DFT results

Ac2 Co1 O5 Rb1 (#127) | r²SCAN+U | field gradient Vzz (Rb) -5.55 ×10²¹ V/m² | field gradient's asymmetry (Rb) 0.00 | quadrupole coupling size (Rb) 17.9 MHz | highest NQR line (Rb) 8.96 MHz | field gradient Vzz (Co) 15.9 ×10²¹ V/m² | field gradient's asymmetry (Co) 0.07
Bi1 Ca2 S1 (#166) | r²SCAN+rVV10 | mean Bader charge (Ca) 1.44 e | mean Bader charge (Bi) -1.33 e | mean Bader charge (S) -1.56 e
Fe10 O29 Sr10 (#47) | r²SCAN+U | formation energy -2.27 eV per atom
Cl6 Cr1 Mg1 Na1 (#163) | r²SCAN+U | hole mass (in the ab plane) 7.1 m_e | hole mass (along c) 4.5 m_e
Al2 Co1 Cu1 Ir2 Zr2 (#115) | r2SCAN | calculated band gap 0.00 eV
As1 C2 Ga1 Ta4 (#187) | r2SCAN | elastic constant (C11) 352 GPa | elastic constant (C12) 110 GPa | elastic constant (C13) 173 GPa | elastic constant (C33) 333 GPa | elastic constant (C44) 174 GPa
O8 W2 Zr1 (#31) | HSE06 | calculated band gap 4.95 eV [observed: O8 W2 Zr1 (P213): band gap = 4.0 eV]
Ba2 Cu1 F14 Fe2 Mg1 (#15) | r²SCAN+U | mean Bader basin volume (Ba) 22.9 Å³ | mean Bader basin volume (Cu) 9.0 Å³ | mean Bader basin volume (Mg) 5.1 Å³ | mean Bader basin volume (Fe) 7.2 Å³ | mean Bader basin volume (F) 13.4 Å³
VRh4Ge2 (R-3m) | r2SCAN | states at the Fermi level 0.26 per eV per atom
Ca2 N3 Pa1 (#71) | HSE06 | calculated band gap 2.38 eV
Nb3 Si2 Ti3 (#155) | r2SCAN | log moment slope with log volume 1.85 | hydrostatic bulk modulus 160 GPa
Ag3 Ir1 Y4 (#166) | r2SCAN | absorption of a small sphere in water (400 to 700 nm) 26 μm²/μm³ | absorption of a small sphere in water (700 to 1350 nm) 7.9 μm²/μm³